First-principles data

[PET-OMat-S (machine-learned potential)] In4AlN5 [I-4m2]: G_H = 62.44 GPa, E_VRH = 161.5 GPa, single-crystal elastic constant C11 = 231.7 GPa, single-crystal elastic constant C12 = 52.27 GPa, single-crystal elastic constant C13 = 107.3 GPa, single-crystal elastic constant C33 = 174.1 GPa
[DFT (PBEsol)] Ta2FeZn3 [R-3m], on the lattice of Zr2FeZn3: nearest-neighbor distance averaged over all atoms = 2.682 Å, Ta-site bond length averaged over the 16 nearest neighbours = 3.010 Å
[MACE-MPA-0 (machine-learned potential)] Sc2CoPd [P4/mmm]: cell volume per atom = 16.5 Å³ per atom
[DFT (PBEsol)] Ga3AlPAs3 [Pmm2]: cell volume per atom = 22.1 Å³ per atom
[r²SCAN+SOC] ScTi2InC [P4/mmm]: cell volume per atom = 16.2 Å³ per atom
[r2SCAN meta-GGA] Ba3SrC8 [C2]: low-frequency dielectric constant = 9.7
[vdW-DF2] W3Se4Te2 [P-3m1]: E_form = -0.04 eV atom⁻¹
[HSE06@PBE] Li2HgI4 [P-42m]: calculated smallest direct gap = 2.546 eV
[r2SCAN meta-GGA] CsNaZn2P2 [P-3m1]: a = 4.050 Å, lattice parameter c = 10.06 Å, density ρ = 4.049 g/cc, nearest-neighbor distance averaged over all atoms = 2.701 Å
[DD-r²SCANH] wurtzite boron nitride, +2.4% uniaxial strain along [11-20], other dimensions held: calculated smallest direct gap = 10.46 eV [observed: BN (hexagonal (h-BN), P63/mmc): smallest direct gap = 6.4 eV (film, 300 K, photocurrent spectroscopy)]
[evGW0@r²SCAN] Cs4H4S2TeSe [Cm]: calculated energy band gap = 5.32 eV
[CAM-B3LYP] Cs2Se [Fm-3m], on the lattice of Cs2S: calculated smallest direct gap = 6.059 eV
[DFT (PBEsol)] VRhZn [P4/nmm], -3% biaxial strain in the (001) plane, other dimensions held: ΔE vs. the undeformed cell = 36.28 meV atom⁻¹, average in-plane stress (tensile positive) = -15.82 GPa
[DFT (PBEsol)] CsCd2GaSe4 [I-42m]: G_H = 6.09 GPa, E_VRH = 17.28 GPa, max. Γ phonon freq. (computed cell) = 247.0 cm^-1, isotropic Poisson ratio (VRH) = 0.418, polycrystalline P-wave velocity = 2.836 km s⁻¹, polycrystalline shear wave velocity = 1.066 km s⁻¹
[mBEEF] Ba2ZrPbO6 [I4/m]: cell volume per atom = 15.3 Å³ per atom
[DFT (PBEsol)] Sr6Bi3IBr2 [C2/m], +3% biaxial strain in the (001) plane: lowest zone-center optical phonon frequency (negative if imaginary) = 19.53 cm^-1
[v2-sregTM] Y2AgGa [P4/mmm]: DOS within ~0.2 eV of E_F = 0.667 states/eV per atom, Fermi-surface average of v_F = 3.644 10⁵ m/s
[rev-vdW-DF2] Sb4Se3 [R-3m], +2% uniaxial strain along [1-100]: lowest zone-center optical phonon frequency (negative if imaginary) = 31.48 cm^-1
[r2SCAN meta-GGA] TaTi2SiC4 [P3m1]: a = 3.284 Å, lattice parameter c = 10.88 Å, density ρ = 5.768 g/cc, nearest-neighbor distance averaged over all atoms = 1.982 Å
[r2SCAN meta-GGA] BaEu4Li [P4/mmm]: cell volume per atom = 43.0 Å³ per atom
[BEEF-vdW] hexagonal Sb2Te [P-3m1], +3% biaxial strain in the (0001) plane, other dimensions held: lowest zone-center optical phonon frequency (negative if imaginary) = 15.26 cm^-1
[SevenNet-l3i5 (machine-learned potential)] MgZn3Te3Se [Amm2]: cell volume per atom = 29.3 Å³ per atom
[r2SCAN meta-GGA] MgCdO2 [Pmmn], on the lattice of MgZnO2: calculated energy band gap = 2.25 eV
[DFT (PBEsol)] MoCoAl2 [P4/mmm] (remark: not the ground state; doubtful): cell volume per atom = 13.3 Å³ per atom
[DFT (PBEsol)] MgHg4S4Se [R3m], +0.8% biaxial strain in the (0001) plane: lowest zone-center optical phonon frequency (negative if imaginary) = 19.15 cm^-1
[rev-vdW-DF2] 3R-molybdenum(IV) selenide [R3m], +1.5% uniaxial strain along [11-20], other dimensions held (remark: without LO-TO splitting): highest Γ-point phonon frequency = 339 cm^-1 [observed: MoSe2 (bilayer, P63/mmc): highest zone-centre phonon = 354 cm⁻¹ (few layers, 2 layers, 4 K, near-resonant Raman)]
[SevenNet-l3i5+D3(BJ) (machine-learned potential)] CuCN [P6mm]: E_form = 0.39 eV atom⁻¹ [observed: CuCN (phase not stated): formation enthalpy = 96.2 kJ/mol (298 K)]
[r²SCAN+rVV10] MgSbO2F [P21/m], -2% uniaxial strain along [001]: lowest zone-center optical phonon frequency (negative if imaginary) = 80.35 cm^-1
[HSE06 hybrid DFT] γ-molybdenum monocarbide, -1% biaxial strain in the (0001) plane: DOS within ~0.2 eV of E_F = 0.151 states/eV per atom, Fermi-surface average of v_F = 6.442 10⁵ m/s, ΔE vs. the undeformed cell = 5.755 meV atom⁻¹, average in-plane stress (tensile positive) = -9.295 GPa
[r2SCAN meta-GGA] Sc2PN [P4/mmm] (remark: without LO-TO splitting): highest Γ-point phonon frequency = 446 cm^-1
[PET-MAD-S 1.6 (machine-learned potential)] Na3HF2 [P-3m1]: single-crystal elastic constant C44 = 31.38 GPa, isotropic Poisson ratio (VRH) = 0.189, polycrystalline P-wave velocity = 5.681 km s⁻¹, polycrystalline shear wave velocity = 3.519 km s⁻¹, Debye temperature from elastic constants = 497.8 K
[r²SCAN+D3(BJ)] Fr2KIBr2 [C2/m]: cell volume per atom = 48.0 Å³ per atom